Computed values

When DyTi₂Co₂ in Fmmm is calculated with MACE-MPA-0 (machine-learned potential), the volume is 17 Å³ per atom.
When Al₅P₂As₃ in C2 is calculated with r²SCAN, the volume is 22 Å³ per atom.
We ran HISS on CaZr₂Ni₂ in I4/mmm and found that its volume is 20 Å³ per atom.
We ran HSE12 on SrMgCuGa in R3m and found that its volume is 25 Å³ per atom.
We ran LDA on TaNbPd in P4/nmm and found that its volume is 16 Å³ per atom.
We ran r2SCAN+SOC on IrRh₃In₄ in Im3̄m and found that its volume is 17 Å³ per atom.
We ran B1WC on CdS in P3121 and found that its volume is 22 Å³ per atom. As measured, CdS (F-43m) has a volume of 24.81 Å³/atom (diffraction).
When Ba₂CeRuO₆ in Fm3̄m is calculated with SevenNet-0 (machine-learned potential), the volume is 15 Å³ per atom.
We ran PET-OMat-S (machine-learned potential) on hexagonal MoP (+1.5% isotropic strain within the (112̄0) plane) and found that its volume is 15 Å³ per atom. Experimentally, unstrained MoP (P-6m2) has a volume of 14.35 Å³/atom (diffraction).
When ZnAl2GeN4 in Pm is calculated with r²SCAN, the volume is 11 Å³ per atom.
When cubic MgTi₂O₄ (+2% uniaxial strain parallel to [001]) is calculated with vdW-DF-C09, the volume is 11 Å³ per atom.
When Nb₄Au₃ in P6/mmm is calculated with r²SCAN, the volume is 18 Å³ per atom.
We ran r²SCAN on fergusonite LuNbO₄ in C2/c and found that its volume is 12 Å³ per atom.
We ran HSE06 on Sb₂Al₃P₅ in I4̄m2 (pressurized to 3 GPa) and found that its volume is 22 Å³ per atom.
We ran GGA-PBEsol on SrIn₂O₄ in Pnma (+1.6% isotropic strain within the (001) plane) and found that its volume is 13 Å³ per atom. In the lab, unstrained SrIn2O4 (Pnma) shows a volume of 13.10 Å³/atom (diffraction).
When MgPd₂Cd₃ in P6/mmm is calculated with PET-OMat-S (machine-learned potential), the volume is 21 Å³ per atom.
When ScPt2Ag in P4/mmm is calculated with HSE06, the volume is 16 Å³ per atom.
We ran PET-MAD-S 1.6 (machine-learned potential) on CaPtN in P42/mmc (+1.5% biaxial strain in the (110) plane) and found that its volume is 17 Å³ per atom.
When CaMg2Bi2 in P-3m1 (-1.5% biaxial strain in the (0001) plane) is calculated with LDA, the volume is 28 Å³ per atom. When unstrained CaMg2Bi2 (P-3m1) is measured, the volume is 29.76 Å³/atom (diffraction).
We ran LDA on Sr₃Si₅ in P6̄2m and found that its volume is 24 Å³ per atom.
We ran GFN1-xTB (tight binding) on InP (+2% isotropic strain within the (110) plane) and found that its volume is 27 Å³ per atom. Measurements on unstrained InP (F-43m) find a volume of 25.03 Å³/atom (diffraction).
When Cs₂PtCl₂Br₂ in Pmm2 is calculated with vdW-DF3-opt2, the volume is 38 Å³ per atom.
When HfGeO4 in I41/a is calculated with r2SCAN+D3(BJ)-ATM, the volume is 10 Å³ per atom. Experimentally, it has a volume of 10.34 Å³/atom (diffraction).
We ran LDA on GaAl₃As₂BiSb in Cm and found that its volume is 26 Å³ per atom.
We ran PET-OMAD-S (machine-learned potential) on In2Ga3P4Sb in Cm and found that its volume is 24 Å³ per atom.
We ran SevenNet-l3i5 (machine-learned potential) on LaAg₂Sn₂ in I4/mmm and found that its volume is 25 Å³ per atom.
We ran GGA-PBEsol on Nb₄Rh in I4/m and found that its volume is 17 Å³ per atom.
When BaPbWO₆ in P312 (pressurized to 6 GPa) is calculated with GGA-PBEsol, the volume is 15 Å³ per atom.
When AgAuCuNbTe₄ in P222 is calculated with HSE06, the volume is 31 Å³ per atom.
We ran GGA-PBEsol on CuZnGaSe₃ in Cm and found that its volume is 22 Å³ per atom.
We ran PET-OMAD-S (machine-learned potential) on AgSnF6 in P-1 (-1.5% biaxial strain in the (001) plane) and found that its volume is 15 Å³ per atom. Experiment gives unstrained AgSnF6 (P-1) a volume of 14.73 Å³/atom (diffraction).
When InGaSTe2 in Cc (-0.5% biaxial strain in the (001) plane) is calculated with LDA, the volume is 29 Å³ per atom.